Simulation summary

[HSE06] barium metatitanate (BaTiO3) in Amm2, No. 38, ε_biax = +0.75% in the (010) plane: theoretical lowest direct bandgap = 3.809 eV [experiment: unstrained BaTiO3 (tetragonal, P4mm): smallest direct gap 3.13 eV (single crystal, 298 K, from k^2 extrapolation, optical absorption edge)]
[HSE06@PBE] Al2BiGaO6 in Pm, No. 6: theoretical lowest direct bandgap = 3.929 eV
[GW (G0W0@PBE)] C4HfSi2Ti in P3m1, No. 156, ε_biax = -3% in the (0001) plane: theoretical lowest direct bandgap = 1.454 eV
[B3LYP] Mg3STe2 in I-4m2, No. 119: theoretical lowest direct bandgap = 3.326 eV
[HSE06] HfO2PbS in P4/mmm, No. 123, external pressure of 9 GPa: theoretical lowest direct bandgap = 1.774 eV
[HSE06@PBE] Hf3O8Zr in P2/m, No. 10: theoretical lowest direct bandgap = 5.707 eV
[PBE0@PBE] AlGa2N3 in Cm, No. 8, ε_biax = -0.75% in the (001) plane: theoretical lowest direct bandgap = 4.397 eV [experiment: AlGa2N3 (alloy, P63mc): band gap 4.09 eV (film, photoluminescence peak)]
[PBEsol] CsKTe in F-43m, No. 216, lattice parameters set to CsKSe values: theoretical lowest direct bandgap = 2.732 eV
[PBE] scandium orthoniobate (ScNbO4) in P-4m2, No. 115, external pressure of 10 GPa: theoretical lowest direct bandgap = 2.251 eV [experiment: ScNbO4 (monoclinic wolframite-type, P2/c) at ambient pressure: band gap 4.8 eV (powder, UV-vis diffuse reflectance)]
[rSCAN] Cd2MgS4Zn in P3m1, No. 156, lattice parameters set to MgCd2ZnSe4 values: theoretical lowest direct bandgap = 1.760 eV
[mBJ] GeN8Si3Sn2 in Pm, No. 6, +2.4% strain applied along the [001] axis: theoretical lowest direct bandgap = 2.865 eV
[PBEsol+D3(BJ)] Ga6P5As in Pmm2, +0.8% biaxial strain in the (100) plane: theoretical lowest direct bandgap = 1.316 eV
[PBE] Ba2PS6Ta in R-3, No. 148: theoretical lowest direct bandgap = 0.725 eV
[HSE06@PBE] antifluorite dilithium sulfide in Fm-3m, No. 225: theoretical lowest direct bandgap = 5.405 eV
[r2SCAN] Al2GaInSb4 in P3m1, No. 156: theoretical lowest direct bandgap = 0.330 eV
[PBE] Cd3ZnSe4 in P-43m: theoretical lowest direct bandgap = 0.596 eV
[PBE] Al2BaO6Zr in P4/mmm, No. 123: theoretical lowest direct bandgap = 2.144 eV
[r2SCAN] GeSi in Pm, No. 6, +1.6% strain applied along the [010] axis: theoretical lowest direct bandgap = 0.373 eV
[HSE06@PBE] CdMgTe4Zn2 in Pm, No. 6: theoretical lowest direct bandgap = 1.890 eV
[HSE06@PBE] Al2O6PbZr in R32, No. 155: theoretical lowest direct bandgap = 4.279 eV
[PBEsol] quartz (silicon(IV) oxide) in P3_221, No. 154: theoretical lowest direct bandgap = 6.077 eV [experiment: SiO2 (P42/mnm): optical gap 8.75 eV (single crystal, 290 K, optical absorption threshold)]
[revPBE] PbAl2HfO6 in R32: theoretical lowest direct bandgap = 3.159 eV
[PBEsol+D3(BJ)] Al5InN6 in P3m1, No. 156: theoretical lowest direct bandgap = 1.594 eV
[mBJ] monoclinic hafnium(IV) oxide: theoretical lowest direct bandgap = 5.624 eV [experiment: smallest direct gap 5.61 eV (monoclinic, powder, 300 K, diffuse reflectance)]